First-principles data

According to DFT (PBEsol), Hf4CN2 (I4/mmm) has a cell volume per atom of 13.2 Å³/atom.

According to DFT-LDA, AgSn (P63/mmc) (remark: doubtful) has an average v$_F$ of 10.90 10⁵ m/s.

At the DFT (PBE) level, FeCoB$_2$ (Pmn2$_1$) (-0.75% (001) biaxial strain) shows a total magnetic moment per atom of 0.27 μB per atom.

At the DFT (PBEsol) level, CoAg (P63/mmc) shows a DOS within ~0.2 eV of E$_F$ of 1.132 states/eV per atom, an average v$_F$ of 3.103 10⁵ m/s, a spin polarization near E$_F$ of -73.92 % and a maximum spin magnetic moment on a single atom of 1.785 μB.

According to DFT (PBE), HfZr4O10 (I4/m) (+1.5% biaxial strain in the (100) plane, other dimensions held) has a minimum optical phonon frequency ω$_{min}$ at the Γ point (imaginary modes negative) of 60.87 cm⁻¹.

According to DFT (PBEsol), hafnium nitride (HfN) (P6$_3$mc) has a cell volume per atom of 14.4 Å³/atom. Measurements on HfN (Fm-3m) find a volume of 11.53 Å³/atom (diffraction).

At the DFT (PBEsol) level, SnGeHf$_2$O$_8$ (Cmm2) shows a cell volume per atom of 11.8 Å³/atom.

At the revTPSS level, WRu$_4$Ir (Amm2) (ε_[100] = -2.4%, uniaxial) shows a DOS within ~0.2 eV of E$_F$ of 0.801 states/eV per atom, an energy difference ΔE with respect to the unstrained lattice of 14.64 meV per atom and a uniaxial stress (tension positive) of -14.26 GPa.

According to DFT (PBEsol), copper(II) sulfide (CuS) (P4$_2$/mmc) (+2% (001) biaxial strain) has a cell volume per atom of 17.8 Å³/atom. In the lab, unstrained CuS (P63/mmc) shows a volume of 17.04 Å³/atom (diffraction).

According to MACE-MPA-0 (machine-learned potential), SrAlSn (P63/mmc) (on the lattice of SrGaSn) has a minimum optical phonon frequency ω$_{min}$ at the Γ point (imaginary modes negative) of 41.46 cm⁻¹.

According to MACE-MPA-0+D3(BJ) (machine-learned potential), MgZnO$_2$ (P3m1) (ordered, space group P3m1, 17% unlike pairs) has an energy per atom referenced to the P3m1-ordered phase with 33% unlike pairs of 1.340 meV per atom.

According to DFT (PBE), BaGeSi (R3m) has a cell volume per atom of 28.8 Å³/atom.